DFT results

At the r2SCAN level, Al2CaHfO6 (R32) shows a lattice parameter a of 5.196 Å, a length of lattice vector c of 12.52 Å, a ρ_calc of 6.273 g/cc, a mean nearest-neighbor separation of 1.929 Å, a distance from oxygen to the closest atom in its first coordination shell of 1.847 Å and a distance from oxygen to the furthest atom in its first coordination sphere of 2.032 Å. At the SevenNet-0 (machine-learned potential) level, Mn2PCl (R-3m) (remark: not the ground state) shows an average volume per atom of 18.1 Å^3/atom. According to PBEsol, rock salt AgBr has an average volume per atom of 22.8 Å^3/atom. When AgBr (Fm-3m) is measured, the volume is 24.07 Å³/atom (diffraction). At the HSE06@PBE level, Mg2CdZn3O6 (Cm) (-0.75% uniaxial strain along [001]) shows a calculated Eg^dir of 2.816 eV. At the LDA level, AgCl2Na (P-3m1) (ε_biax = -2.25% in the (0001) plane) shows an average volume per atom of 19.9 Å^3/atom. According to PBEsol, Br6Cs2Se (Fm-3m) (+2.4% uniaxial strain parallel to [111]) has a lattice parameter a of 10.73 Å, a ρ_calc of 4.431 g/cc, a mean nearest-neighbor separation of 2.841 Å, a distance from bromine to the closest atom in its first coordination shell of 2.579 Å, a distance from bromine to the furthest atom in its first coordination sphere of 2.579 Å and an average lateral strain of -0.431 %. According to LDA, S6Se2SnW3 (Pm) (remark: doubtful: it includes the strain energy of another functional's geometry) has an E_f of -0.59 eV atom⁻¹. At the PBEsol level, a free-standing 2D crystal of GaTe shows a mean nearest-neighbor separation of 2.551 Å, a vertical distance between the top and bottom atoms of 4.990 Å, a lattice parameter a of 4.051 Å and an avg. NN distance at the Te site (3 neighbors) of 2.665 Å. According to LAK, Ir2NbO8Ru (Cmm2) has an electronic DOS in a window of about ±0.4 eV centered on the Fermi energy of 0.397 states/eV per atom. According to PBE0@PBE, AlGaIn2O6 (P-6m2) has a calculated Eg^dir of 4.488 eV. According to LDA, a free-standing 2D crystal of Se4TiZr (in-plane εxx = εyy = +1%) (remark: doubtful: the k-mesh, or the interpolation on it, may be too coarse) has a vacuum work function of 5.46 eV. At the PBEsol level, CaOsS3 (Pm-3m) (remark: doubtful: it includes the strain energy of another functional's geometry) shows a total energy with respect to the I4/mcm structure of 352.6 meV/atom.